Calculated properties

| compound | space group | case | theory | remark | cell volume per atom [A^3/atom] | observed |
|---|---|---|---|---|---|---|
| ordered Hf$_{0.25}$Zr$_{0.75}$Br$_2$ | No. 160 | - | HSE06+D3 | - | 24.9 | - |
| Sr4Pt | P2/m | - | HISS | - | 47.3 | - |
| Ta$_3$Mo$_2$Rh | No. 123 | - | DFT-HSE06 | - | 16.3 | - |
| chalcopyrite AuInS$_2$ | - | - | DFT-PBEsol | - | 23.6 | - |
| MgRh$_5$ | No. 155 | +1.2% biaxial strain in the (0001) plane | DFT-HSE06 | - | 14.0 | - |
| SnGe5Si2 | Cmm2 | - | DFT-r2SCAN | - | 23.5 | - |
| CoC$_2$N$_2$S$_2$ | No. 12 | at 2 GPa | rVV10 | doubtful | 14.4 | CoC2N2S2 (C2/m) at ambient pressure: volume 16.72 Å³/atom (300 K, diffraction) |
| Ru5Ni | P-6m2 | at 10 GPa | r2SCAN-L | - | 12.9 | - |
| KZnSb | P-6m2 | - | DFT-PBEsol | - | 30.4 | KZnSb (P63/mmc): volume 31.24 Å³/atom (diffraction) |
| GaAuBi2 | R3m | - | DFT-PBEsol | - | 31.6 | - |
| gallium nitride | No. 136 | - | DFT-PBEsol | - | 11.9 | GaN (P63mc): volume 11.52 Å³/atom (diffraction) |
| hexagonal YPdAl | P-62m | - | DFT-HSE06 | - | 19.9 | - |
| LiAsF6 | Fm-3m | - | r2SCAN+D3(BJ)-ATM | - | 13.0 | - |
| HfSn$_2$O$_6$ | No. 162 | +1.2% uniaxial strain along [0001] | DFT (LDA) | - | 12.0 | - |
| Hf2AgNi3Al2 | P-4m2 | - | r2SCAN-L | - | 14.8 | - |
| SrYAl$_4$ | No. 216 | - | DFT (LDA) | - | 20.6 | - |
| PbPtO4 | Cmmm, #65 | - | DFT-PBEsol | - | 12.5 | - |
| ZrTiPd | No. 107 | - | DFT (LDA) | - | 17.0 | - |
| CaPdAl$_6$ | No. 123 | -2.4% biaxial strain in the (001) plane | DFT-r2SCAN | - | 18.9 | - |
| silicon monoselenide | No. 2 | - | rVV10 | - | 26.4 | - |
| YScSb | P4/nmm | - | SCAN | - | 25.4 | - |
| Ta$_2$FeCoPd$_4$ | No. 65 | - | DFT-r2SCAN | - | 14.5 | - |
| Sr$_2$ScSbO$_6$ | No. 148 | - | DFT-PBEsol | - | 12.9 | - |
| La$_3$RuZn$_2$ | No. 123 | -1.6% biaxial strain in the (001) plane | DFT-r2SCAN | - | 24.9 | - |